Computed values

1. tetragonal hafnia: DFT (PBEsol) volume per atom 10.8 Å³ per atom [expt.: HfO2 (P21/c): volume 11.53 Å³/atom (diffraction)]
2. hafnium diselenide in R-3m: rVV10 volume per atom 26.4 Å³ per atom
3. CuNiAgTa in I-4m2: DFT (PBEsol) lowest optical-branch frequency at the BZ center (negative for an imaginary mode) 144.3 1/cm
4. Ni$_4$PdLa in Cmmm: HSE06 hybrid DFT (remark: doubtful) volume per atom 15.8 Å³ per atom
5. indium niobate in P2$_1$2$_1$2: evGW0@r²SCAN theoretical direct gap E$_g$,dir 3.939 eV
6. KHClI in Pm, P = 8 GPa: HSE06 hybrid DFT theoretical electronic band gap 4.34 eV
7. Al$_2$Mn$_2$Ge in P-3m1: HSE06 hybrid DFT (remark: doubtful) bulk modulus K 47 GPa
8. Zr$_2$InScC$_4$ in Cmmm: HISS density of states N(E) averaged over approximately E$_F$ ± 0.2 eV 0.421 states/eV per atom
9. ZrBa$_6$Se$_5$O$_3$ in Fmm2: r2SCAN meta-GGA E$_{form}$ -2.45 eV atom⁻¹
10. Sc$_3$LuO$_6$ in R-3: r2SCAN meta-GGA theoretical electronic band gap 4.51 eV
11. Ca2HgO2Cl2 in C2/m: DFT (PBEsol) (remark: without LO-TO splitting) highest-frequency Γ mode without LO–TO splitting 596 1/cm
12. W$_2$ZrTa$_3$ in P4/mmm: PET-OMAD-S (machine-learned potential) volume per atom 17.6 Å³ per atom
13. Ir$_3$Ti$_5$ in P4/mmm: r2SCAN meta-GGA volume per atom 15.1 Å³ per atom
14. AlNiRuMo in F-43m: HSE06 hybrid DFT (remark: doubtful; without LO-TO splitting) highest-frequency Γ mode without LO–TO splitting 304 1/cm
15. BaAgAsO4 in Cmcm: DFT-LDA (remark: doubtful: it includes the strain energy of another functional's geometry) E$_{form}$ -1.82 eV atom⁻¹
16. ordered MgCl$_{1.5}$Br$_{0.5}$ in Pmm2: TPSSh theoretical direct gap E$_g$,dir 5.360 eV
17. τ-manganese aluminum, [100] axis strained uniaxially by -1%: HISS magnetic moment per atom 2.04 μ_B/atom
18. Ga$_2$Zn$_2$Pt$_2$Sc in R-3m: PET-MAD-S 1.6 (machine-learned potential) E$_{form}$ -0.75 eV atom⁻¹
19. Y2In2AlN5 in R-3m, +3% shear strain between [0001] and [11-20]: DFT (PBEsol) lowest optical-branch frequency at the BZ center (negative for an imaginary mode) 74.94 1/cm, average high-frequency dielectric constant 8.925, directionally averaged long-wavelength refractive index 2.987
20. magnesium scandium selenide in I-42m, at the lattice parameters of MgAl$_2$Se$_4$: DFT-LDA theoretical electronic band gap 1.71 eV [expt.: unstrained MgSc2Se4 (Fd-3m): band gap 2.3 eV (powder, optical absorption)]
21. Y3Ge2 in R-3m: rVV10 lowest optical-branch frequency at the BZ center (negative for an imaginary mode) 66.21 1/cm
22. BeMgGe$_2$P$_4$ in I-4: DFT (PBEsol) lattice parameter a 5.405 Å, lattice parameter c 10.70 Å, ρ$_{calc}$ 3.214 g/cm³, mean NN distance 2.267 Å, P–neighbour distance averaged over the 4 closest atoms 2.336 Å
23. CaGeCl$_4$ in C2/m: vdW-DF2 volume per atom 28.3 Å³ per atom
24. Ga2CuAgTe3S in Cm, (001) in-plane biaxial strain of +1.5%: DFT (PBEsol) (remark: without LO-TO splitting) highest-frequency Γ mode without LO–TO splitting 302 1/cm
25. Al2SbAs in P-4m2, 3 + 3 superlattice: r2SCAN meta-GGA direction-averaged lattice contribution to the thermal conductivity at room temperature 33.00 W/m·K, phonon thermal conductivity perpendicular to the c-axis at room temperature 39.09 W/m·K, κ$_L$ along the c axis at room temperature 20.80 W/m·K, average κ$_L$ at room temperature (isotopically pure) 33.62 W/m·K
26. NbIO$_4$F$_2$ in P1: r²SCAN+D3(BJ) (remark: doubtful: the cell and its end members may not have kept one structure) excess enthalpy over a mechanical mixture of Cc IO$_2$F and Cc NbO$_2$F -4.703 meV per atom
27. ZnNiPtMg in I-4m2: HSE12 density of states N(E) averaged over approximately E$_F$ ± 0.2 eV 0.199 states/eV per atom, ⟨v$_F$⟩ 11.48 10⁵ m/s
28. scandium oxyorthosilicate in Cmc2$_1$: DFT (PBEsol) lowest optical-branch frequency at the BZ center (negative for an imaginary mode) 129.9 1/cm, average high-frequency dielectric constant 3.983, directionally averaged long-wavelength refractive index 1.996 [expt.: Sc2SiO5 (monoclinic C2/c): refractive index 1.82 (single crystal, least principal value)]
29. In2Al3As3P2 in R3m, -1% biaxial strain in the (0001) plane: SevenNet-l3i5 (machine-learned potential) volume per atom 24.5 Å³ per atom
30. Co$_6$MgP$_4$ in P-6m2: HSE06 hybrid DFT theoretical electronic band gap 0.00 eV
31. AlNi$_2$Y in P6$_3$/mmc, at the lattice parameters of ScNi$_2$Al: LAK density of states N(E) averaged over approximately E$_F$ ± 0.2 eV 0.575 states/eV per atom
32. HfMgBaSe$_4$ in P4/nbm: r2SCAN meta-GGA CBM effective mass 0.78 m_e